{"compound": "LiCuVO4", "space_group": "Imma", "experiment": "volume = 10.29 Å³/atom (diffraction)", "method": "PBE", "mean atomic volume [Å3/atom]": 10.7}
{"compound": "EuIrGe3", "space_group": "I4mm", "experiment": "a = 4.43, c = 10.041 Å (tetragonal BaNiSn3-type, powder XRD)", "method": "PBE0", "lattice constant a [Å]": 4.445, "unit-cell parameter c [Å]": 10.034}
{"compound": "C15 TaV2", "space_group": "Fd-3m", "method": "revTPSS", "C33 [GPa]": 278, "C44 [GPa]": 34.0, "C66 [GPa]": 34.0}
{"compound": "galenobismutite (PbBi2S4)", "method": "PBE+D3", "ΔEf [eV/atom]": -0.49}
{"compound": "BIBO (BiB3O6)", "method": "vdW-DF-cx", "ΔEf [eV/atom]": -2.20}
{"compound": "α-SeO2", "method": "PBE0", "calculated band gap Eg [eV]": 5.94}
{"compound": "BiSeI", "space_group": "Pnma", "experiment": "BiSeI (Pnma): smallest direct gap = 1.39 eV (film, room-temperature photoluminescence peak)", "method": "r2SCAN", "calculated Eg (direct) [eV]": 1.90}
{"compound": "cubic BaF2", "space_group": "Fm-3m", "experiment": "volume = 19.86 Å³/atom (diffraction)", "method": "BEEF-vdW", "mean atomic volume [Å3/atom]": 21.0}
{"compound": "NiWO4", "space_group": "P2/c", "system": "geometry optimized at the r²SCAN+U level", "experiment": "band gap = 3.0 eV (monoclinic wolframite, powder, 300 K, optical absorption)", "method": "HISS", "calculated band gap Eg [eV]": 4.81}
{"compound": "NiSO4", "space_group": "Cmcm", "experiment": "formation enthalpy = -873.2 kJ/mol (orthorhombic, 298 K)", "method": "rev-vdW-DF2", "ΔEf [eV/atom]": -1.18}
{"compound": "PbF2", "space_group": "Fm-3m", "experiment": "formation enthalpy = -676.13 kJ/mol (beta)", "method": "HSE06, corrected for spin-orbit coupling", "ΔEf [eV/atom]": -2.27}
{"compound": "B1 LaP", "experiment": "formation enthalpy = -72.2 kcal/mol (NaCl type)", "method": "optB86b-vdW", "ΔEf [eV/atom]": -1.62}
{"compound": "sanmartinite (ZnWO4)", "method": "r²SCAN+D3", "C33 [GPa]": 306, "C44 [GPa]": 70.4, "C66 [GPa]": 30.7}
{"compound": "wolframite-type MnWO4", "experiment": "formation enthalpy = -1305 kJ/mol (monoclinic, 298 K)", "method": "r²SCAN, corrected for spin-orbit coupling", "ΔEf [eV/atom]": -2.29}
{"compound": "α-CoI2", "method": "r²SCAN+D4", "remark": "in its own antiferromagnetic order", "magnetic moment per atom [μB per atom]": 0.00}
{"compound": "α-CuSCN", "experiment": "volume = 16.53 Å³/atom (diffraction)", "method": "r²SCAN-L", "mean atomic volume [Å3/atom]": 16.3}